Task: estimate the PBEsol result for Na<sub>3</sub>Sr<sub>2</sub>CaSb<sub>2</sub>Bi (Amm2, #38).
Answer: lowest optical phonon at the zone centre (negative if imaginary) 64.68 cm⁻¹

Task: estimate the r2SCAN+rVV10 result for the (11-20) surface of In3AlO6 (P-6m2) (6.8 Å film).
Answer: surface energy 1.33 J/m²

Task: estimate the ωB97X result for the S<sub>Se</sub> defect in CdAgKSe<sub>2</sub> (P-1, #2) (site fraction 1/12).
Answer: calculated widest gap near the Fermi level 6.962 eV and calculated gap between filled and empty levels 6.962 eV

Q: What does rVV10 give for an atomically thin sheet of TiTe<sub>2</sub> (titanium ditelluride) (P6<sub>3</sub>mc, #186) (layer count 3)?
A: The cleavage energy is 0.46 J/m².

When PdAsS (P213) is measured, a = 5.949 Å.
Q: What does r2SCAN give for PdAsS (P213)?
A: The lattice constant a is 5.992 Å, the density is 6.588 g/cm³, the mean distance to the nearest neighbour is 2.345 Å and the shortest distance between two atoms is 2.265 Å.

Q: What does r2SCAN give for a neutral C interstitial in MoN (Pm-3m) (24-atom cell, Mo-rich)?
A: The defect formation energy is 0.13 eV.

Task: estimate the LDA result for an atomically thin sheet of Pt<sub>2</sub>TaS<sub>2</sub>Se<sub>4</sub> (Cm, #8) (layer count 2).
Answer: density of states within about 0.2 eV of the Fermi level 0.442 states/eV per atom

Q: What does r2SCAN give for the (110) surface of Nb5W3 (P4/mmm) (4.5 Å film)?
A: The surface energy is 2.72 J/m².

Q: What does PBEsol give for AlPtCoNb (F222, #22) (remark: doubtful: the average over energy may be far from the value at the Fermi level itself, and can even change the other way)?
A: The density of states within about 0.4 eV of the Fermi level is 0.587 states/eV per atom.

Task: estimate the DD-RSH-CAM result for Ga2Al2P3As (C2).
Answer: calculated widest gap near the Fermi level 2.124 eV and calculated gap between filled and empty levels 2.124 eV

Q: What does r2SCAN+SOC give for the neutral Ti<sub>Mo</sub> defect (site 4 of 4) in Mo<sub>6</sub>NbTi (Amm2, #38) (32 atoms per supercell, pure elements as reference) (remark: doubtful: it includes the strain energy of another functional's geometry)?
A: The defect formation energy is 0.02 eV.

Task: estimate the PBEsol result for V_N (q = 0) (next to 2 Ga, 1 Mg and 1 Sn) in MgGaSnN3 (Cc) (vs. pure elements, 36 atoms/cell).
Answer: defect formation energy 2.67 eV

Task: estimate the LDA result for a (101)-oriented TlNaO<sub>2</sub> surface (I4<sub>1</sub>/amd, #141) (t<sub>film</sub> = 8.5 Å).
Answer: ionization potential 5.07 eV

Q: What does vdW-DF2 give for the neutral V<sub>Al</sub> defect (next to 3 N) in AlGaNAs (Cm, #8) (36 atoms per supercell, pure elements as reference) (remark: doubtful: it includes the strain energy of another functional's geometry)?
A: The defect formation energy is 3.77 eV.

Q: What does PBEsol give for a neutral Ga-on-Sc antisite in Sc3FeGa3Sn2 (P-62m) (27-atom cell)?
A: The density of states within about 0.4 eV of the Fermi level is 0.439 states/eV per atom.

Q: What does r2SCAN give for the neutral V<sub>Ti</sub> defect (3-fold site) in Ti<sub>3</sub>SiN<sub>2</sub> (P6<sub>3</sub>/mmc, #194) (supercell of 48 atoms)?
A: The density of states within about 0.4 eV of the Fermi level is 0.378 states/eV per atom.

Task: estimate the PBEsol result for the (110) surface of Hf2TaIr (P4/mmm) (6.9 Å film).
Answer: calculated band gap 0.00 eV

When undoped CuSrSF (P4/nmm) is measured, the band gap is 3.1 eV.
Task: estimate the r2SCAN result for the Se<sub>F</sub> defect in CuSrSF (P4/nmm, #129) (site fraction 1/8) (remark: doubtful: the moment doesn't fit the electron count, so bands are partly filled on this k-mesh).
Answer: calculated widest gap near the Fermi level 1.929 eV and calculated gap between filled and empty levels 0.000 eV

Task: estimate the r2SCAN result for the neutral Al<sub>Ru</sub> defect (site 2 of 3) in Al<sub>3</sub>Ru<sub>5</sub>Ta<sub>2</sub> (P-1, #2) (30 atoms per supercell, pure elements as reference).
Answer: defect formation energy 0.90 eV

Task: estimate the r2SCAN+SOC result for the Zr<sub>Ti</sub> defect (14-fold site) in Ti<sub>4</sub>GeN<sub>2</sub> (Cmcm, #63) (site fraction 1/24) (remark: doubtful: it includes the strain energy of another functional's geometry).
Answer: substitution energy 0.41 eV

Q: What does HSE06 give for a neutral Ru vacancy (next to 4 Al and 4 Nb) in TiNb2Ru6Al3 (I4/mmm) (24-atom cell)?
A: The density of states within about 0.4 eV of the Fermi level is 0.245 states/eV per atom.

Task: estimate the r2SCAN+rVV10 result for a neutral Au-on-Ni antisite in HfNi4Au (F-43m) (24-atom cell).
Answer: density of states within about 0.4 eV of the Fermi level 0.621 states/eV per atom

Q: What does vdW-DF3-opt2 give for a (100)-oriented InZnAu<sub>2</sub>Ba surface (I-4m2, #119) (t<sub>film</sub> = 4.5 Å)?
A: The density of states within about 0.2 eV of the Fermi level is 0.622 states/eV per atom.

Q: What does PBEsol give for a (11-20)-oriented Zn<sub>3</sub>HgCdTe<sub>5</sub> surface (R3m, #160) (t<sub>film</sub> = 8.8 Å)?
A: The ionization potential is 5.16 eV.

Task: estimate the PBEsol result for Zn<sub>3</sub>La<sub>2</sub>Ba (P4/mmm, #123).
Answer: elastic constant C33 63.45 GPa, elastic constant C44 29.52 GPa, Poisson's ratio (Hill average) 0.257, longitudinal speed of sound in a polycrystal 3.407 km/s, transverse speed of sound in a polycrystal 1.948 km/s and elastic Debye temperature 214.6 K

Task: estimate the rVV10 result for TaMoSe4 (Pmma).
Answer: volume 22.1 Å³ per atom

Task: estimate the LDA result for a (001)-oriented InMgCa<sub>3</sub> surface (Cmcm, #63) (t<sub>film</sub> = 8.2 Å).
Answer: work function 3.30 eV

Q: What does HSE06 give for Bi<sub>2</sub>MgO<sub>4</sub> (C2/m, #12)?
A: The calculated band gap is 3.33 eV.

Q: What does SevenNet-l3i5 (machine-learned potential) give for the As<sub>P</sub> defect in Tl<sub>3</sub>PO<sub>4</sub> (thallous phosphate) (P6<sub>3</sub>, #173) (site fraction 1/4)?
A: The substitution energy is 3.75 eV.

Q: What does HSE06 give for Sb substituting for Si (3-fold site) in GeSi2C3 (Cm) (1 in 12)?
A: The calculated widest gap near the Fermi level is 0.999 eV and the calculated gap between filled and empty levels is 0.000 eV.

Task: estimate the r2SCAN result for the neutral Sc<sub>Ni</sub> defect (4-fold site) in Ni<sub>6</sub>ScP<sub>4</sub> (P-6m2, #187) (supercell of 33 atoms).
Answer: mean outward shift of the defect site's first shell of neighbours 0.151 Å and largest shift of a host atom 0.194 Å

Task: estimate the HISS result for a sheet of Pt2SSe3 (remark: doubtful).
Answer: ionization potential 6.70 eV